Calculated properties

Se2Te4V3 (P3m1)
functional: rVV10
formation energy from the elements: -0.33 eV per atom

S8Ta2VW (Imm2), at 0.5 GPa
functional: r2SCAN+D3(BJ)
cell volume per atom: 18.4 Å3/atom

MnNa2O4Sn (P2/m), no spin
functional: r²SCAN
electronic density of states near the Fermi level (within about 0.4 eV): 0.669 states/eV per atom
E − E_FM (FM-initialized reference): 2603 meV per Mn atom

La3O3Se (R-3)
functional: SevenNet-l3i5 (machine-learned potential)
modulus of rigidity (Hill average): 35.59 GPa
Young's modulus E in the Hill approximation: 92.46 GPa
C11: 128.6 GPa
C12: 64.70 GPa
C13: 45.01 GPa
C33: 125.1 GPa

copper metasilicate (Pmma), -1.6% biaxial strain in the (001) plane
functional: PET-OMat-S+D3(BJ) (machine-learned potential)
remark: not the ground state
strain energy per atom: 3.063 meV per atom
avg. in-plane stress (+ = tension): -2.666 GPa

Ti2Fe (I4/mmm), +1.5% biaxial strain in the (110) plane
functional: EAM (force field)
remark: doubtful: it relaxed to a cell whose proportions differ from the given one's by over 8%
cell volume per atom: 15.4 Å3/atom

La2Zr2O7 (Fd-3m), at 6 GPa
functional: MS0
cell volume per atom: 13.9 Å3/atom
experiment: La2Zr2O7 (Fd-3m) at ambient pressure: volume = 14.26 Å³/atom (diffraction)

BaClTe (C2/m)
functional: GGA-PBEsol
formation energy from the elements: -1.87 eV per atom

In2OY4 (P21/m), -2% biaxial strain in the (001) plane
functional: vdW-DF2
electronic density of states near the Fermi level (within about 0.4 eV): 0.742 states/eV per atom

Cl6LuNa3 (R3)
functional: PET-OMat-S (machine-learned potential)
formation energy from the elements: -2.18 eV per atom

BiIn2Pd4SbZr4 (I-4)
functional: HSE06
theoretical lowest direct band-gap energy E_dir: 0.660 eV

palladium diselenide (Pnnm)
functional: HSE06+D3(BJ)
theoretical E_g: 0.00 eV
experiment: PdSe2 (distorted pyrite-type orthorhombic, Pbca): band gap = 0.4 eV